{"compound": "V2BO4", "space_group": "Fd-3m", "method": "r2SCAN+U", "enthalpy of formation [eV/atom]": -2.42}
{"compound": "CaHBO3", "space_group": "P21", "method": "r²SCAN", "enthalpy of formation [eV/atom]": -2.57}
{"compound": "ordered Ga0.5Al0.5Te", "space_group": "Pmn2_1", "method": "r²SCAN", "enthalpy of formation [eV/atom]": -0.36}
{"compound": "Li5Fe3Al2O10", "space_group": "Pm", "method": "r2SCAN+U", "enthalpy of formation [eV/atom]": -2.35}
{"compound": "Ga2Ti5N3", "space_group": "R-3m", "method": "r²SCAN", "enthalpy of formation [eV/atom]": -1.44}
{"compound": "cesium chloride", "space_group": "Cmmm", "method": "PBE", "enthalpy of formation [eV/atom]": -1.95, "experimental value": "CsCl (Pm-3m): formation enthalpy -442.8 kJ/mol (298 K)"}
{"compound": "FePt2Al3", "space_group": "P-3m1", "method": "r²SCAN", "enthalpy of formation [eV/atom]": -0.79}
{"compound": "FeClF", "space_group": "Pmmn", "method": "r2SCAN+rVV10", "enthalpy of formation [eV/atom]": -1.71}
{"compound": "titanium diberyllide", "space_group": "P6/mmm", "method": "PBE", "enthalpy of formation [eV/atom]": -0.15}
{"compound": "tetragonal lanthanum oxyfluoride", "space_group": "P4/nmm", "method": "HSE06", "enthalpy of formation [eV/atom]": -4.01, "experimental value": "LaOF (R-3m): formation enthalpy -1211 kJ/mol, or -4.184 eV/atom (powder, 298 K, oxide melt drop solution calorimetry)"}
{"compound": "CoPd3Pt2", "space_group": "P-62m", "method": "r²SCAN", "enthalpy of formation [eV/atom]": 0.00}
{"compound": "cesium hexafluorostannate", "space_group": "P-3m1", "method": "HSEsol", "enthalpy of formation [eV/atom]": -2.89}
{"compound": "HfMoSb4", "space_group": "Cm", "method": "r²SCAN", "enthalpy of formation [eV/atom]": -0.24}
{"compound": "NiFeP2S6", "space_group": "C2", "method": "r2SCAN+rVV10", "enthalpy of formation [eV/atom]": -0.42}
{"compound": "LiOsBrF5", "space_group": "P4/n", "method": "r²SCAN", "enthalpy of formation [eV/atom]": -2.07}
{"compound": "Ba2InSbO6", "space_group": "Fm-3m", "system": "NM calculation", "method": "r²SCAN", "enthalpy of formation [eV/atom]": -2.41}
{"compound": "Pd3Zn4", "space_group": "R-3m", "method": "r²SCAN", "enthalpy of formation [eV/atom]": -0.49}
{"compound": "Co3GaSnS2", "space_group": "R-3m", "method": "PBE", "enthalpy of formation [eV/atom]": -0.36}
{"compound": "Hf4Ta3N8", "space_group": "R-3m", "method": "r²SCAN", "enthalpy of formation [eV/atom]": -1.54}
{"compound": "FeCrO3", "space_group": "R-3", "method": "PBE", "enthalpy of formation [eV/atom]": -1.61}
{"compound": "TbHf3Ni4", "space_group": "Pmm2", "method": "r²SCAN", "enthalpy of formation [eV/atom]": -0.44}
{"compound": "RbFeZnAs2", "space_group": "Cmme", "method": "r2SCAN+rVV10", "enthalpy of formation [eV/atom]": -0.45}
{"compound": "GdLu3S6", "space_group": "R3", "method": "PBE", "enthalpy of formation [eV/atom]": -2.02}
{"compound": "Ca5GaGe2", "space_group": "I4/mcm", "method": "r²SCAN", "enthalpy of formation [eV/atom]": -0.61}